[PBE] ordered W0.75Mo0.25O3 [P4] (remark: doubtful): hole effective mass (harmonic mean over directions) = 1.587 m_0
[PBE] Li2TaSbO6 [R-3]: ΔHf = -2.20 eV per atom
[MACE-MPA-0 (machine-learned potential)] ordered W0.5Mo0.5Ge0.25Si1.75 [Pm]: lowest zone-center optical phonon frequency (negative if imaginary) = 123.0 cm-1
[HSE06@PBE] AlB5N6 [P-62m]: calculated Eg = 5.21 eV
[PBE] BLaMg2 [P6222]: cell volume per atom = 21.9 Å³ per atom
[GFN1-xTB (tight binding)] Mo3NbS4Se4 [P3m1]: lowest zone-center optical phonon frequency (negative if imaginary) = 11.23 cm-1
[PW91] RuTiV2O8 [Imm2]: DOS within ~0.4 eV of EF = 0.333 states/eV per atom
[PBE+U] CrInMn2O5 [P63/mmc]: ΔHf = -1.99 eV per atom
[r²SCAN] N5Nb2Ti3 [R-3m]: ΔHf = -1.65 eV per atom
[PBE+U] CrLiO4Sb [P4322]: max. atomic spin moment ms = 3.710 μB
[r²SCAN] RuNiCu3 [I4mm], -1.6% biaxial strain in the (110) plane: unit-cell parameter a = 2.532 Å, unit-cell parameter c = 18.16 Å, volumetric mass density = 10.01 g/cm³, mean distance to the closest neighbouring atom = 2.472 Å, shortest center-to-vertex distance in the Ni coordination polyhedron = 2.435 Å, maximum first-shell Ni–neighbour separation r_max = 2.532 Å
[PET-OMAD-S (machine-learned potential)] MoP4ReTa2 [Pmm2]: lowest zone-center optical phonon frequency (negative if imaginary) = 92.44 cm-1
[SevenNet-0 (machine-learned potential)] LiScF4 [R-3m]: K0 = 59 GPa
[PBE] Ti2Nb3Mo3 [Pmm2]: calculated Eg = 0.00 eV
[PBE] ordered Sn0.25Si0.25Ge0.5 [R3m], biaxially strained by +1% in the (0001) plane: unit-cell parameter a = 4.215 Å, unit-cell parameter c = 20.44 Å, volumetric mass density = 4.626 g/cm³, mean distance to the closest neighbouring atom = 2.499 Å, shortest center-to-vertex distance in the Ge coordination polyhedron = 2.416 Å, maximum first-shell Ge–neighbour separation r_max = 2.689 Å
[PBE] ordered Sc0.25Ga0.25Al0.5N [Pm], biaxially strained by -0.8% in the (001) plane: cell volume per atom = 11.8 Å³ per atom
[PBEsol] ordered In0.8Ga0.2As [R3m], fixed In4GaSb5 cell: mean distance to the closest neighbouring atom = 2.759 Å, average of the 4 shortest interatomic distances from the As site = 2.790 Å
[vdW-DF2] AlAs3In2 [P3m1]: modulus of rigidity (Hill average) = 24.70 GPa, Young's modulus (Voigt–Reuss–Hill average) = 62.03 GPa, C11 = 78.87 GPa, C12 = 26.15 GPa, C13 = 20.70 GPa, C33 = 87.72 GPa
[BLYP] AgClSSr [P4/nmm]: electron effective mass = 0.29 m_0
[HSEsol] BiNPb3 [Pm-3m]: calculated Eg = 0.00 eV
[LDA] PSn [Fm-3m], fixed SnAs cell: C44 = 35.81 GPa
[PBEsol] Pb3S2Se [I4/mmm]: electron effective mass = 0.14 m_0
[PBEsol] KAlSiO4 [P31c], -1% biaxial strain in the (0001) plane: cell volume per atom = 14.2 Å³ per atom [experiment: unstrained KAlSiO4 (P31c): volume 14.32 Å³/atom (diffraction)]
[PBE] B2CrIr2V [P-62m]: calculated Eg sampled on the k-grid (possibly larger than the full-zone gap, set to 0 when less than 0.1 eV) = 0.00 eV